Calculated properties

compound  space group  system  theory  remark  result  measured
Bi1 Br1 Ca4 Te2  I4/mmm, no. 139  -  r²SCAN+D4+SOC  -  volume 31.8 Å3/atom  -
Ca1 Mn2 P2  P-3m1, no. 164  ε_[0001] = +0.75%, uniaxial  TPSS  -  electronic density of states near the Fermi level (within about 0.2 eV) 0.610 states/eV per atom; DOS spin polarization near E$_{F}$ 18.21 %; maximum site-projected spin moment 2.136 μB  unstrained Ca1 Mn2 P2 (P-3m1): ordered moment = 4.2 μB (single crystal, for Mn, 6 K, single-crystal neutron diffraction)
Ge1 Sc2 Se1  R-3m, no. 166  -  r²SCAN-L  -  volume 20.9 Å3/atom  -
half-Heusler NbIrGe  F-43m, no. 216  -  PET-OMAD-S (machine-learned potential)  without LO-TO splitting  highest Γ-point phonon frequency 213 cm-1  -
Y2TiMoO8  I-4  -  r²SCAN  -  electron band mass 2.92 m₀  -
Cd3 S3 Se1 Sn1  R3m, no. 160  -  PET-OMAD-S (machine-learned potential)  -  Voigt–Reuss–Hill shear modulus 29.15 GPa; isotropic Young's modulus in the Voigt–Reuss–Hill (VRH) scheme 76.67 GPa; single-crystal elastic constant C11 108.3 GPa; single-crystal elastic constant C12 49.64 GPa; single-crystal elastic constant C13 52.51 GPa; single-crystal elastic constant C33 96.83 GPa  -
Cd2 In1 O8 Sc3  R-3m, no. 166  -3.6% (0001) biaxial strain, out-of-plane dimension fixed  PBEsol  -  E(ε) − E(0) 39.42 meV atom⁻¹; mean biaxial stress (tension positive) -14.40 GPa  -
Cu1 Nb1  P4/mmm, no. 123  -  r²SCAN  -  volume 14.8 Å3/atom  -
Sc2InGaN4  P3m1  +1.6% uniaxial strain along [0001], other dimensions held  PBEsol  -  E(ε) − E(0) 1.579 meV atom⁻¹; tension-positive uniaxial stress 2.729 GPa  -
Ca3 S1 Se2  P-3m1, no. 164  in the unit cell of Sr$_{3}$SSe$_{2}$  HSE06  -  computed lowest direct bandgap 3.511 eV  -
Cl4 Cu2 Zn1  I-42m, no. 121  -  PBEsol  -  volume 21.0 Å3/atom  -
In1 Mn1 Sn1  P4/nmm, no. 129  -  HSE12s  -  magnetic moment per atom 1.43 μB per atom  -
Cd4 Mg2 S3 Se3  Cm, no. 8  in the unit cell of Mg$_{2}$Pb$_{4}$S$_{3}$Se$_{3}$  HSE06  -  average nearest-neighbor distance ⟨d$_{NN}$⟩ 2.593 Å; mean bond length between the Cd site and its 6 nearest neighbours 2.997 Å  -
Bi2 Cs1 Rb1 Zn2  P-3m1, no. 164  -  PBEsol  -  volume 36.7 Å3/atom  -
Al1 In1 S4 Zn1  I-4, no. 82  -  PET-OMAD-S (machine-learned potential)  -  volume 22.1 Å3/atom  -
N3 V5 W1  P3m1, no. 156  -  HSE06  -  E$_{form}$ -0.77 eV/atom  -
Cl4 F2 Rb2 Sn1  C2/m, no. 12  in the unit cell of Rb$_{2}$GeF$_{2}$Cl$_{4}$  HSE06  -  computed lowest direct bandgap 4.894 eV  -
S2 Te1 Zn3  I-4m2, no. 119  +3.6% (001) biaxial strain, out-of-plane dimension fixed  rMGGAC  -  computed band gap 2.04 eV  -
Al3 In1 Sb4  P-43m, no. 215  pressurized to 1 GPa  LDA  -  volume 29.5 Å3/atom  -
Ge1 In4 S1 Te6  P-3m1, no. 164  -  r²SCAN+rVV10  -  volume 29.4 Å3/atom  -
S2 Se1 Te1 Zn4  I-4, no. 82  +1% equibiaxial strain in (100)  PET-MAD-S 1.6 (machine-learned potential)  -  volume 22.6 Å3/atom  -
Ba2 F1 O3 Sc1  P4/nmm, no. 129  -  r²SCAN  -  volume 16.7 Å3/atom  -
Br1 Cl3 Pd1 Tl2  Amm2, no. 38  -  MACE-MPA-0 (machine-learned potential)  -  B$_{0}$ 11 GPa  -
TaRuPtCu  Pmmm  -  HISS  -  computed band gap 0.00 eV  -
cubic perovskite SrFeO3  Pm-3m  +3% uniaxial strain along [001]  HISS  -  electronic density of states near the Fermi level (within about 0.2 eV) 0.076 states/eV per atom; DOS spin polarization near E$_{F}$ 100 %; maximum site-projected spin moment 3.751 μB; E(ε) − E(0) 6.762 meV atom⁻¹; tension-positive uniaxial stress 6.168 GPa  unstrained SrFeO3 (cubic perovskite, Pm-3m): ordered moment = 2.7 μB (for Fe, 77 K, stoichiometric, helical order)
As1 Mg1 Na1 O4  I-4, no. 82  pressurized to 20 GPa  r²SCAN  -  volumetric strain -25.89 %  -
MgSiO3  R3c  at 3 GPa  LDA  -  computed band gap 5.76 eV  MgSiO3 (enstatite, Pbca) at ambient pressure: band gap = 8.8 eV (300 K, normal-incidence specular reflectance)
Ba4CaSe5  R-3m  +3.38% shear strain between [0001] and [1-100]  r²SCAN  -  E(ε) − E(0) 3.991 meV atom⁻¹; shear stress component 1.109 GPa  -
Mn1 Ni5  Cmmm, no. 65  -  HSE06  -  B$_{0}$ 139 GPa  -
Cu4 Hf1 Zn1  F-43m, no. 216  -  LDA+U  -  electronic density of states near the Fermi level (within about 0.2 eV) 0.194 states/eV per atom  -
Ag2 C3 Cu1 N3 S3  Cm, no. 8  -  HSE06  -  computed band gap 3.33 eV  -
K2SnWO6  Fm-3m  -  PET-MAD-S 1.6 (machine-learned potential)  -  Voigt–Reuss–Hill shear modulus 111.0 GPa; isotropic Young's modulus in the Voigt–Reuss–Hill (VRH) scheme 274.2 GPa; single-crystal elastic constant C11 357.6 GPa; single-crystal elastic constant C12 79.82 GPa; single-crystal elastic constant C44 95.54 GPa; Poisson's ratio ν$_{H}$ in the Hill approximation 0.235  -